crystal	symmetry	case	method	remark	calculated VBM–CBM gap [eV]	observed
Ga6P5As	P3m1	under biaxial strain of -1% in the (0001) plane	HSE06@PBE	-	1.78	-
GeGa2Te4	R-3m	uniaxial strain ε = +1.5% along [0001]	r²SCAN+rVV10	-	0.00	-
MoReS3Se	P3m1	[1-100] axis strained by +3%, remaining dimensions unchanged	PBE+D3(BJ)	-	0.00	-
Al2BP3	P3m1	-	SCAN	-	1.35	-
Pb2HfTiO6	Amm2	-	DFT (PBEsol)	-	2.24	-
GeSnI4	-	sheet	HSE06+D3(BJ)	-	2.52	-
AuBiH4	Cmmm	at 4 GPa	LDA (VWN)	-	0.00	-
RbAlO2	Fd-3m	fixed KAlO2 cell	DFT (PBE)	-	3.58	-
ZrGeSi2O8	C2/m	at 2 GPa	HSE06@PBE	-	5.18	-
PbZnS2	Cm	+1.5% biaxial strain parallel to (010), zero out-of-plane strain	PBE0@PBE	-	2.28	-
stishovite (SiO2)	-	uniaxial strain ε = +4.5% along [110]	GW (G₀W₀@PBE)	-	7.45	unstrained SiO2 (P42/mnm): optical gap 8.75 eV (single crystal, 290 K, optical absorption threshold)
hexagonal WSi2	-	under biaxial strain of -2% in the (11-20) plane	DFT (r2SCAN)	doubtful: the gap is so narrow that the bands may be crossed or inverted	0.05	WSi2 (hexagonal, P6222): band gap 0.4 eV (film, resistivity vs temperature)
GeSiO4	P21	uniaxial strain ε = -1.5% along [100]	HSE06@PBE	-	6.11	-
2H-SnS2	P-3m1	-	PBEsol+SOC	-	1.12	band gap 2.3 eV (hexagonal)
t-HfO2	-	-	GW (G₀W₀@PBE)	-	6.33	HfO2 (monoclinic, P21/c): band gap 5.7 eV
Ga3Al3AsP5	P1	applied [100]–[001] shear of +4.5%	SCAN	-	1.53	-